Within r2SCAN, HfTiZr2O8 (No. 2) ((001)-plane biaxial strain: +1.5%) is found to have a cell volume per atom of 12.3 Å3/atom.
LaSb2FeO6 (No. 146) was studied in PET-OMat-S (machine-learned potential) (remark: doubtful: it relaxed to a cell whose proportions differ from the given one's by over 8%), where its cell volume per atom equals 17.6 Å3/atom.
When ThFe2 (I4/mmm) at ambient pressure is measured, the volume is 26.69 Å³/atom (diffraction). Within r2SCAN+rVV10, ThFe2 (No. 227) (under 6 GPa) is found to have a cell volume per atom of 16.2 Å3/atom.
W3Ag (P2/m) (at 7.5 GPa) was studied in PBE, where its cell volume per atom equals 16.0 Å3/atom.
YSc (No. 187) was studied in PET-MAD-S 1.6 (machine-learned potential), where its cell volume per atom equals 29.3 Å3/atom.
In the lab, Ti (P63/mmc) at ambient pressure shows a volume of 17.66 Å³/atom (diffraction). Within MEAM (force field), omega-phase titanium (under 2 GPa) is found to have a cell volume per atom of 17.4 Å3/atom.
Within PET-OMat-S (machine-learned potential), Co4NiSi10 (No. 12) (uniaxially strained by -1.6% along [001]) is found to have a cell volume per atom of 12.8 Å3/atom.
Within r2SCAN, BaSrTi2O6 (BST 50/50) (No. 123) ((110)-plane biaxial strain: -0.5%) is found to have a cell volume per atom of 12.3 Å3/atom.
PdNi3 (No. 65) (uniaxially strained by -0.5% along [001]) was studied in PBE, where its cell volume per atom equals 12.1 Å3/atom.
Measurements on unstrained Sr2NiWO6 (I4/m) find a volume of 12.22 Å³/atom (diffraction). Within MACE-MPA-0 (machine-learned potential), cubic Sr2NiWO6 (Fm-3m) (-2.4% biaxial strain in the (111) plane) is found to have a cell volume per atom of 12.4 Å3/atom.
SrTi2Si2 (No. 99) was studied in PBE, where its cell volume per atom equals 27.3 Å3/atom.
YbReMnSb2 (No. 156) (under 4 GPa) was studied in MS2, where its cell volume per atom equals 21.1 Å3/atom.